Compound, Space group, Case, Theory, Remark, Result, measured
Bi2O2Se, #139, -, PBE+D3(BJ), -, elastic modulus C33 124.2 GPa; elastic modulus C44 19.58 GPa; Poisson's ratio (Voigt–Reuss–Hill average) 0.315; longitudinal wave speed cL in a polycrystal 3.728 km s⁻¹; vt (polycrystal) 1.937 km s⁻¹; θD^el 242.8 K, "Poisson's ratio 0.36, longitudinal speed of sound 3541 m/s, transverse speed of sound 1637 m/s"
ordered Mg0.5Hg0.5Se, #115, -, DFT (LDA), -, elastic modulus C33 59.94 GPa; elastic modulus C44 21.55 GPa; Poisson's ratio (Voigt–Reuss–Hill average) 0.372; longitudinal wave speed cL in a polycrystal 3.510 km s⁻¹; vt (polycrystal) 1.583 km s⁻¹; θD^el 177.8 K, -
Mg2PCl, #160, -, PBE+D3, -, elastic modulus C33 33.16 GPa; elastic modulus C44 10.81 GPa, -
rutile GeO2, #136, -, DFT-PBE, doubtful, elastic modulus C33 500.9 GPa; elastic modulus C44 129.5 GPa; Poisson's ratio (Voigt–Reuss–Hill average) 0.248; longitudinal wave speed cL in a polycrystal 7.839 km s⁻¹; vt (polycrystal) 4.537 km s⁻¹; θD^el 701.6 K, "C33 599.4 GPa (single crystal, ultrasonics), C44 161.5 GPa (single crystal, ultrasonics), Poisson's ratio 0.26 (tetragonal, isotropic average), longitudinal speed of sound 8.56 km/s (rutile, 298 K), transverse speed of sound 4.902 km/s (rutile, 293 K, Hill average of single-crystal elastic constants, ultrasonic pulse), Debye temperature 773.3 K (rutile, 293 K, from elastic constants, Hill average of single-crystal elastic constants, ultrasonic pulse)"
PbSnTe2, R-3m, -, DFT-PBE, -, elastic modulus C33 60.30 GPa; elastic modulus C44 40.16 GPa; Poisson's ratio (Voigt–Reuss–Hill average) 0.231; longitudinal wave speed cL in a polycrystal 3.240 km s⁻¹; vt (polycrystal) 1.916 km s⁻¹; θD^el 194.7 K, "Pb0.50Sn0.50Te (alloy, NaCl structure, Fm-3m): Debye temperature 181.7 K (from elastic constants, from room-temperature elastic constants)"
BN, #187, -, DFT (LDA), -, elastic modulus C33 33.17 GPa; elastic modulus C44 6.69 GPa; Poisson's ratio (Voigt–Reuss–Hill average) 0.223, "BN (F-43m): Poisson's ratio 0.12 (single crystal, dense-aggregate value from single-crystal elastic constants)"
NbN, #109, -, DFT-PBEsol, -, elastic modulus C33 654.8 GPa; elastic modulus C44 227.8 GPa; Poisson's ratio (Voigt–Reuss–Hill average) 0.204; longitudinal wave speed cL in a polycrystal 8.983 km s⁻¹; vt (polycrystal) 5.477 km s⁻¹; θD^el 818.5 K, "NbN (hexagonal epsilon-NbN, P63/mmc): Poisson's ratio 0.272 (ceramic, 300 K, ultrasonic interferometry), longitudinal speed of sound 8.77 km/s (ceramic, 300 K, ultrasonic interferometry), transverse speed of sound 4.91 km/s (ceramic, 300 K, ultrasonic interferometry), Debye temperature 738 K (ceramic, 300 K, from elastic constants, ultrasonic interferometry)"
alpha-NaFeO2-type BiKS2, -, -, DFT (LDA), -, elastic modulus C33 73.03 GPa; elastic modulus C44 34.68 GPa; Poisson's ratio (Voigt–Reuss–Hill average) 0.266; longitudinal wave speed cL in a polycrystal 4.135 km s⁻¹; vt (polycrystal) 2.334 km s⁻¹; θD^el 261.4 K, -
GeSi5, P3m1, -, DFT-PBEsol, -, elastic modulus C33 186.7 GPa; elastic modulus C44 54.59 GPa, -
Zn2AsI, R3m, -, DFT-PBEsol, -, elastic modulus C33 31.78 GPa; elastic modulus C44 4.85 GPa, -
K2BaS2, #164, in the BaAg2S2 lattice, DFT-PBEsol, -, elastic modulus C33 103.9 GPa; elastic modulus C44 25.43 GPa; Poisson's ratio (Voigt–Reuss–Hill average) 0.469; longitudinal wave speed cL in a polycrystal 5.226 km s⁻¹; vt (polycrystal) 1.269 km s⁻¹; θD^el 151.8 K, -
NaLi5Sb2, P3m1, -, DFT (r2SCAN), -, elastic modulus C33 59.01 GPa; elastic modulus C44 15.08 GPa; Poisson's ratio (Voigt–Reuss–Hill average) 0.190; longitudinal wave speed cL in a polycrystal 4.394 km s⁻¹; vt (polycrystal) 2.718 km s⁻¹; θD^el 321.2 K, -
In2O3, #164, -, vdW-DF-C09, -, elastic modulus C33 148.9 GPa; elastic modulus C44 69.92 GPa, -
ordered AlP0.5As0.5, #115, -, DFT-PBE, -, elastic modulus C33 114.6 GPa; elastic modulus C44 56.89 GPa; Poisson's ratio (Voigt–Reuss–Hill average) 0.250; Vickers hardness predicted by an empirical model 6.711 GPa; longitudinal wave speed cL in a polycrystal 6.685 km s⁻¹; vt (polycrystal) 3.859 km s⁻¹, -
double hexagonal close-packed La, -, initially P63/mmc, DFT (LDA), -, elastic modulus C33 62.16 GPa; elastic modulus C44 13.68 GPa; energy relative to hcp -34.31 meV per atom; Poisson's ratio (Voigt–Reuss–Hill average) 0.271; longitudinal wave speed cL in a polycrystal 2.815 km s⁻¹; vt (polycrystal) 1.578 km s⁻¹, "Poisson's ratio 0.29 (polycrystal, 298 K), longitudinal speed of sound 2770 m/s (α), transverse speed of sound 1540 m/s (α)"
Nb2Mo2Se7Te, P3m1, -, PBE+D3(BJ), -, elastic modulus C33 68.42 GPa; elastic modulus C44 12.61 GPa; Poisson's ratio (Voigt–Reuss–Hill average) 0.261, -